compound, space group, system, method, calculated energy band gap [eV], experimental value
trigonal Au2Ga2Sn, "P-3m1, trigonal", -, SCAN+rVV10, 0.00, -
hexagonal WSi2, P6222, -, sX-LDA, 0.25, "WSi2 (hexagonal, P6222): band gap 0.4 eV (film, thermal gap from intrinsic region above 800 K, metastable phase, sheet resistivity vs temperature)"
tetragonal Ag2AuSrY2, "I4mm, tetragonal", -, HISS, 0.00, -
clausthalite (PbSe), -, under uniaxial strain of -1.2% in the [111] direction, B3LYP, 1.34, "unstrained PbSe (Fm-3m): band gap 0.26 eV (295 K, optical absorption edge)"
NaAg2AlF6, R-3, -, r2SCAN0, 5.60, -
rhombohedral ordered ZnS0.5Te0.5, "R3m, rhombohedral", under +3.6% shear between [0001] and [1-100], DD-r2SCANH, 1.55, unstrained ZnS0.5Te0.5 (alloy): band gap 2.36 eV
BaSi2, P6/mmm, +1% uniaxial strain along [11-20], LDA, 0.00, "unstrained BaSi2 (orthorhombic, BaSi2 type, Pnma): band gap 1.3 eV (300 K, indirect; one of two listed values)"
tetragonal ordered Hf0.75Ti0.25N, "P4/mmm, tetragonal", -, optB88-vdW, 0.00, -
cubic CaCsH6Ir, "F-43m, cubic", -, HSE06, 4.15, -
cubic CuMgNiZn, "F-43m, cubic", at 10 GPa, HSE06, 0.00, -
YMoN3, Cmcm, -, HSE06, 1.60, -
trigonal AlSi2Sr, "P-3m1, trigonal", same cell size and shape as LaAlSi2, HISS, 0.00, -